{"compound": "α-cristobalite-like CO2", "method": "HSE06@PBE", "calculated direct band gap [eV]": 9.193}
{"compound": "hexagonal CdTe", "measured": "CdTe (wurtzite, P63mc): band gap = 1.53 eV (nanostructure, micro-photoluminescence)", "method": "PBE", "calculated direct band gap [eV]": 0.646}
{"compound": "HfSiC2", "space_group": "P63mc, hexagonal", "system": "ε_biax = -2.25% in the (0001) plane", "method": "HSE06@PBE", "calculated direct band gap [eV]": 1.361}
{"compound": "Hf4TiSnS12", "system": "isolated sheet", "method": "LDA", "calculated direct band gap [eV]": 0.351}
{"compound": "AlB2P2As", "space_group": "P3m1, trigonal", "method": "r2SCAN", "calculated direct band gap [eV]": 1.760}
{"compound": "AgLiTaNbO6", "space_group": "R3, rhombohedral", "system": "at the lattice parameters of NaLiTaNbO6", "method": "HSE06@PBE", "calculated direct band gap [eV]": 3.990}
{"compound": "In2GaAlN4", "space_group": "P3m1, trigonal", "method": "LDA", "calculated direct band gap [eV]": 0.775}
{"compound": "RbTcO4", "space_group": "I41/a, tetragonal", "system": "under an applied pressure of 3 GPa", "method": "PBE", "calculated direct band gap [eV]": 3.459}
{"compound": "AlLuO3", "space_group": "P3m1, trigonal", "system": "at the lattice parameters of ScLuO3", "method": "PBEsol", "calculated direct band gap [eV]": 2.304}
{"compound": "Sc3GaO6", "space_group": "R3, rhombohedral", "system": "under an applied pressure of 10 GPa", "method": "PBE0", "calculated direct band gap [eV]": 6.861}
{"compound": "TaVO5", "space_group": "Pm", "system": "on the lattice of TaNbO5", "method": "PBE", "calculated direct band gap [eV]": 1.001}
{"compound": "LaLuY2O6", "space_group": "Pm, monoclinic", "method": "PBE", "calculated direct band gap [eV]": 4.033}